First-principles data

white tin (Sn)
functional: HSE06 hybrid DFT
atomic volume: 27.3 Å³ per atom
experimental value: volume = 27.06 Å³/atom (298 K, diffraction)

Zr3AlCN (space group P-3m1)
functional: DFT (PBEsol)
atomic volume: 15.1 Å³ per atom

CaCuAs (space group P63/mmc)
functional: HSE06 hybrid DFT
atomic volume: 20.1 Å³ per atom

CdCN2 (space group R-3m), -0.75% uniaxial strain parallel to [1-100]
functional: DFT (PBEsol)
E_strained − E_unstrained: 0.216 meV atom⁻¹
longitudinal stress in uniaxial tension (+) or compression (−): -0.611 GPa

ZnS (space group R3m)
functional: HSE06 hybrid DFT
remark: without LO-TO splitting
maximum zone-center phonon frequency (no LO-TO splitting): 339 cm-1
experimental value: ZnS (F-43m): highest zone-centre phonon = 276.9 cm⁻¹ (inelastic neutron scattering at room temperature)

MgBe3H4F4 (space group C2)
functional: mTASK
reciprocal of the direction-averaged inverse hole effective mass: 4.277 m₀

CuGaC4N4 (space group P-43m)
functional: SevenNet-0 (machine-learned potential)
formation energy per atom: 0.29 eV per atom

HfPtSi (space group Pnma)
functional: DFT (PBEsol)
B0: 210 GPa